Mn3TeO6 (R-3), -0.5% strain applied along the [11-20] axis by DFT (PBEsol) → average volume per atom 12.0 Å³/atom [lab value: unstrained Mn3TeO6 (R-3): volume 12.11 Å³/atom (293 K, diffraction)]
HfTa2NbC4 (Pmm2) by PET-OMAD-S (machine-learned potential) → average volume per atom 11.2 Å³/atom
β-Sn3N4 (P63/m) by PBE+D3(BJ) → average volume per atom 16.9 Å³/atom
HfTiSi2 (P21/m), +2% uniaxial strain along [010] by DFT (LDA) → average volume per atom 15.5 Å³/atom
CuO (P63/mmc), +3% biaxial strain in the (0001) plane by DFT (LDA) (remark: doubtful: it relaxed to a cell whose proportions differ from the given one's by over 8%) → average volume per atom 11.2 Å³/atom [lab value: unstrained CuO (C2/c): volume 10.13 Å³/atom (diffraction)]
RbSn2AsBr2 (P-6m2) by DFT (r2SCAN) → average volume per atom 32.4 Å³/atom
CuPt-type In0.5Ga0.5P, +2% (0001) biaxial strain by DFT (LDA) → average volume per atom 22.9 Å³/atom
InGa2Al3N6 (P31m) by PBE+D3 → average volume per atom 11.6 Å³/atom